First-principles data

We ran DFT-r2SCAN on WP2 (C2/m) (-1.2% uniaxial strain along [001]) and found that its density of states within about 0.2 eV of the Fermi level is 0.288 states/eV per atom, its energy relative to the unstrained cell is 2.168 meV/atom and its uniaxial stress, positive in tension is -3.685 GPa.
When simple cubic Bi (Pm-3m) is calculated with DFT-PBEsol, the density of states within about 0.2 eV of the Fermi level is 0.549 states/eV per atom, the mean Fermi velocity is 16.95 10⁵ m/s, the shear modulus (Hill average) is 17.66 GPa, the Young's modulus (Hill average) is 47.73 GPa, the elastic constant C11 is 137.6 GPa and the elastic constant C12 is 11.57 GPa. Experimentally, Bi (R-3m) has a shear modulus of 11.9 GPa (295 K, measured on polycrystal) and a Young's modulus of 31.7 GPa (in tension).
When rock-salt AlAs (Fm-3m) is calculated with DFT-r2SCAN, the density of states within about 0.2 eV of the Fermi level is 0.356 states/eV per atom and the mean Fermi velocity is 7.247 10⁵ m/s.
We ran DFT-PBEsol on WNbO$_4$ (Cmmm) (10 GPa) and found that its density of states within about 0.2 eV of the Fermi level is 0.464 states/eV per atom.
When hcp Mg (P6$_3$/mmc) (under uniaxial strain of +0.75% in the [11-20] direction) is calculated with PBE+D2, the density of states within about 0.2 eV of the Fermi level is 0.401 states/eV per atom, the energy relative to the unstrained cell is 0.018 meV/atom and the uniaxial stress, positive in tension is 0.048 GPa.
We ran r2SCAN+rVV10 on SbNbSe$_4$ (P-6m2) and found that its density of states within about 0.2 eV of the Fermi level is 0.780 states/eV per atom.
When B20 NiSi (P2$_1$3) is calculated with DFT-PBE, the density of states within about 0.2 eV of the Fermi level is 0.342 states/eV per atom, the shear modulus (Hill average) is 46.50 GPa, the Young's modulus (Hill average) is 128.4 GPa, the elastic constant C11 is 215.8 GPa, the elastic constant C12 is 161.4 GPa and the elastic constant C44 is 66.54 GPa. In experiments on NiSi (Pnma), the Young's modulus is 132 GPa (average for polycrystalline thin film).
We ran DFT-PBE on V$_2$O$_5$ (I4/mmm) (12 GPa) and found that its density of states within about 0.2 eV of the Fermi level is 0.274 states/eV per atom.
We ran SCAN on rutile TaO2 (P42/mnm) (at 6 GPa) and found that its density of states within about 0.2 eV of the Fermi level is 0.329 states/eV per atom.
When eta-Hf3N2 (R-3m) (-2% uniaxial strain along [0001]) is calculated with DFT-PBE, the density of states within about 0.2 eV of the Fermi level is 0.303 states/eV per atom, the energy relative to the unstrained cell is 5.872 meV/atom and the uniaxial stress, positive in tension is -6.736 GPa.
We ran DFT-PBE on VReIrPt (Pmm2) (-1.5% biaxial strain in the (001) plane) and found that its density of states within about 0.2 eV of the Fermi level is 0.571 states/eV per atom, its mean Fermi velocity is 4.348 10⁵ m/s, its energy relative to the unstrained cell is 14.04 meV/atom and its mean in-plane stress, positive in tension is -10.48 GPa.
When hexagonal Pd$_2$Ge (+3% biaxial strain parallel to (10-10)) is calculated with DFT-PBEsol, the density of states within about 0.2 eV of the Fermi level is 0.247 states/eV per atom, the energy relative to the unstrained cell is 13.10 meV/atom and the mean in-plane stress, positive in tension is 4.369 GPa.